crystal  symmetry  system  method  remark  result  experiment
(110) zinc-blende ZnS surface  -  15.2 Å film  DFT-HSE06  -  calculated VBM–CBM gap 3.60 eV  bulk ZnS (F-43m): band gap 3.7 eV (295 K, optical transmission)
(10-10) trigonal EuIn2Bi2 surface  P-3m1  13.9 Å film  DFT-PBEsol  -  magnetic moment 1.41 Bohr magnetons per atom  -
tetragonal LaSbTe  P4/nmm  -  DFT-PBEsol  -  cell volume per atom 30.0 Å^3/atom  -
(11-20) hexagonal La2Ni2I surface  P-6m2  8.1 Å film  DFT-PBEsol  -  mean nearest-neighbor separation 2.698 angstrom; slab thickness between the outermost nuclei 6.422 angstrom; smallest interatomic separation 2.305 angstrom  -
(010) orthorhombic Ta2O5 surface  Pmmn  19.7 Å film  revTPSS  -  CBM depth below vacuum 4.50 eV  Ta2O5 (phase not stated): electron affinity 3.2 eV
trigonal CeAgZnAs2  P3m1  Al incorporated on the Zn sublattice, 1 in 6  PET-OMat-S (machine-learned potential)  -  substitution energy E_sub 0.25 eV  -
MgScAlO4  R3m  Sn substituting for Al, under +0.5% of biaxial strain in the (0001) plane (on the ordered crystal's own axes), 1 in 4  DFT-PBE  doubtful  total spin magnetic moment of the cell 0.123 μB; maximum local spin moment 0.034 μB  -
CoAl  -  (001) film, about 12 Å thick (on the ordered crystal's own axes)  DFT-PBEsol  -  mean density of states in a window of roughly ±0.2 eV centred on EF 0.858 states/eV per atom; near-EF spin polarization -23.49 %; maximum local spin moment 0.528 μB  -
trigonal ordered In0.5Al0.5N  P3m1  -  r²SCAN+D3(BJ)  -  calculated max. energy gap near EF 1.251 eV; calculated E_LUMO − E_HOMO 1.251 eV  In0.5Al0.5N (alloy, wurtzite, P63mc): optical gap 2.56 eV (film, sputtered on sapphire, degenerate n-type 10^20-10^21 cm-3, Burstein-Moss shifted)
(110) tetragonal HfPtBi surface  I4mm  9.7 Å film  WC  doubtful  mean density of states in a window of roughly ±0.2 eV centred on EF 0.376 states/eV per atom  -
Be5ZnO6  Cm  -  PBE0+D4  -  calculated max. energy gap near EF 7.360 eV; calculated E_LUMO − E_HOMO 7.360 eV  -
monoclinic Ga5N2As3  Cm  neutral As vacancy defect (site 1 of 2), 30-atom cell  DFT-r2SCAN  -  mean radial shift ⟨Δr⟩ of the defect's first neighbours (negative if inward) -0.326 angstrom; maximum host-atom displacement 0.580 angstrom  -